Computed values

Within vdW-DF2, As1 Li2 Rb1 (space group No. 166) is found to have a lowest optical phonon at the zone centre (negative if imaginary) of 41.07 cm⁻¹.

Within DFT (PBEsol), scandium orthovanadate (space group No. 13) (at 6 GPa) is found to have a theoretical band gap of 1.83 eV. Experiment gives ScVO4 (I41/amd) at ambient pressure an optical gap of 3.49 eV (77 K, lowest band of the luminescence excitation spectrum).

Sc1 Ti2 Zn6 (space group No. 191) was studied in DFT (PBEsol), where its elastic constant C33 equals 135.8 GPa, its elastic constant C44 equals 61.73 GPa, its Poisson's ratio (Hill average) equals 0.247, its longitudinal speed of sound in a polycrystal equals 5.466 km/s, its transverse speed of sound in a polycrystal equals 3.168 km/s and its elastic Debye temperature equals 422.6 K.

Within DFT (PBEsol), Si2 Sn3 (space group No. 44) is found to have a formation energy of 0.14 eV per atom.

Cd3 S2 Se1 (space group No. 160) was studied in DD-r2SCANH, where its theoretical band gap equals 1.95 eV.

Within DFT (PBEsol), Li2 N9 Na1 (space group No. 12) is found to have a mean distance from Na to its 6 nearest neighbours of 2.453 Å and a mean distance from Li to its 6 nearest neighbours of 2.259 Å.

Within r2SCAN0, Al1 B2 N3 (space group No. 156) (at 3 GPa) is found to have a theoretical smallest direct gap of 6.894 eV.

LaIr2Zn2B (space group P4/mmm) was studied in mBEEF, where its formation energy equals -0.55 eV per atom.

Mg1 Se2 Zn1 (space group No. 31) was studied in MS1 (remark: doubtful: it relaxed to a cell whose proportions differ from the given one's by over 8%), where its hole mass (harmonic mean over directions) equals 0.436 m_e.

BeCdSn2As4 (space group I-4) was studied in r2SCAN meta-GGA, where its theoretical band gap equals 0.46 eV.

Al8 As3 N5 (space group No. 119) was studied in HSE06 hybrid DFT (remark: doubtful: it includes the strain energy of another functional's geometry), where its energy of mixing from AlAs and AlN in the F-43m structure equals 449.4 meV/atom.

Within DFT (PBEsol), N2 Ta1 Ti1 (space group No. 51) (remark: without LO-TO splitting) is found to have a highest zone-center phonon frequency of 598 cm⁻¹.

Within HSE12, Co6 Fe2 La3 Ru1 (space group No. 12) is found to have a volume of 20.2 Å³ per atom.

Hg2 Mg2 S3 Se1 (space group No. 160) (on the lattice of Mg2Cd2S3Se) was studied in PET-OMat-S (machine-learned potential), where its lowest optical phonon at the zone centre (negative if imaginary) equals 20.88 cm⁻¹.

Within DD-r2SCANH, Sc2S3 (space group Fddd) is found to have a theoretical smallest direct gap of 2.269 eV. In the lab, Sc2S3 (Fddd) shows a band gap of 2.78 eV.

CsBiS2 (space group R3m) was studied in DFT (PBEsol), where its volume equals 29.7 Å³ per atom.

Al1 In1 O6 Sn1 Sr1 (space group No. 146) (+2% biaxial strain in the (11-20) plane, other dimensions held) was studied in DFT (PBEsol), where its lowest optical phonon at the zone centre (negative if imaginary) equals 91.04 cm⁻¹, its mean electronic relative permittivity equals 3.489 and its long-wavelength refractive index (mean over directions) equals 1.868.

Cu2 Mg1 Se1 Si1 Te3 (space group No. 8) was studied in HSE06 hybrid DFT, where its formation energy equals -0.47 eV per atom.

As1 Ga5 Sb4 (space group No. 8) was studied in DFT (PBEsol), where its shear modulus (Hill average) equals 32.52 GPa, its Young's modulus (Hill average) equals 81.27 GPa, its Poisson's ratio (Hill average) equals 0.249, its Vickers hardness (empirical estimate) equals 4.911 GPa, its longitudinal speed of sound in a polycrystal equals 4.193 km/s and its transverse speed of sound in a polycrystal equals 2.423 km/s.

Within DFT-LDA, La2 O1 S2 (space group No. 72) is found to have a volume of 21.4 Å³ per atom.

Ag8 Al1 (space group No. 139) (+1.5% biaxial strain in the (110) plane) was studied in r2SCAN meta-GGA (remark: without LO-TO splitting), where its highest zone-center phonon frequency equals 194 cm⁻¹.

CdAsS2Br (space group C2/m) was studied in MACE-MPA-0 (machine-learned potential), where its volume equals 25.4 Å³ per atom.

Within MACE-MPA-0 (machine-learned potential), SrIrNiZn (space group R3m) is found to have a formation energy of -0.23 eV per atom.

Ba3CaAg4Sn4 (space group C2) was studied in rev-vdW-DF2, where its density of states within about 0.4 eV of the Fermi level equals 0.367 states/eV per atom.

Ge1 N1 Ni1 Sr1 (space group No. 129) was studied in SevenNet-0 (machine-learned potential), where its bulk modulus equals 72 GPa.

Ag4 Fr2 Rb2 Se1 Te3 (space group No. 8) was studied in PET-MAD-S 1.6+D3(BJ) (machine-learned potential), where its volume equals 34.6 Å³ per atom.

Co1 Pt3 Si8 (space group No. 221) was studied in DFT-LDA, where its formation energy equals -0.54 eV per atom.

Within vdW-DF-C09, Ag2 Li2 S1 Se1 (space group No. 6) is found to have a volume of 18.8 Å³ per atom.

Within r2SCAN meta-GGA, K1 Li1 Mg1 S2 (space group No. 119) is found to have a mean electron effective mass of 0.32 electron masses.

Within HISS, Cu1 Si1 V2 (space group No. 123) is found to have a lowest optical phonon at the zone centre (negative if imaginary) of 193.5 cm⁻¹.

Within GAM, Cd1 Cu1 Mg1 Se4 Zn1 (space group No. 82) (at 6 GPa) is found to have a volume of 23.8 Å³ per atom.

Be2 Cd1 S4 Zn1 (space group No. 156) was studied in r2SCAN meta-GGA, where its density equals 3.690 g/cm³, its mean distance to the nearest neighbour equals 2.206 Å, its lattice constant a equals 3.679 Å, its lattice constant c equals 12.44 Å and its mean distance from the S site to its 4 nearest neighbours equals 2.289 Å.